Within MS2, ferroelectric LiNbO3 (R3c) is found to have a V/N of 10.7 Å3/atom. As measured, it has a volume of 10.62 Å³/atom (293 K, diffraction). In₄Ga₃P₃As₄ (R3m) (uniaxial [0001] strain of +1.5%) was studied in PET-OMat-S (machine-learned potential), where its V/N equals 26.0 Å3/atom. Within DFT (PBEsol), Sc2HfCu (P4/mmm) (+0.5% uniaxial strain along [001]) is found to have a mean density of states in a window of roughly ±0.2 eV centred on EF of 1.011 states/eV per atom, an avg. Fermi velocity vF of 2.820 10⁵ m/s, an E_strain of 0.086 meV/atom and a σ (uniaxial, tension positive) of 0.428 GPa. Within hybrid DFT (HSE06), GaInAs₂ (R-3m) is found to have a theoretical Eg of 0.00 eV. As measured, Ga0.5In0.5As (alloy, F-43m) has a band gap of 0.81 eV. Within GFN1-xTB (tight binding), Ti2Se3 (R-3c) (+1% biaxial strain in the (0001) plane, other dimensions held) is found to have a mean density of states in a window of roughly ±0.2 eV centred on EF of 4.123 states/eV per atom, an E_strain of 2.500 meV/atom and a ⟨σ∥⟩ (tension positive) of 1.522 GPa. TiSiC₂ (P-4m2) (uniaxial [100] strain of +1.6%) was studied in DFT (r2SCAN), where its E_strain equals 2.784 meV/atom and its σ (uniaxial, tension positive) equals 4.759 GPa. B2 PtAl was studied in DFT (r2SCAN), where its V/N equals 14.4 Å3/atom. Within SevenNet-l3i5 (machine-learned potential), SrTiPt (P4/nmm) is found to have a heat of formation of -0.66 eV per atom. Within hybrid DFT (HSE06), Mg₃AuN (Pm-3m) is found to have a lowest zone-center optical phonon frequency (negative if imaginary) of 117.9 cm⁻¹. Within SevenNet-l3i5 (machine-learned potential), Cu₃InC (Pm-3m) is found to have a V/N of 13.2 Å3/atom. Sc₂In₂Y₃N₇ (R3m) was studied in DFT (PBEsol) (remark: without LO-TO splitting), where its top zone-centre optical mode equals 590 cm⁻¹. Within DFT (PBEsol), BaPdSnSi₂ (I4mm) is found to have a heat of formation of -0.57 eV per atom.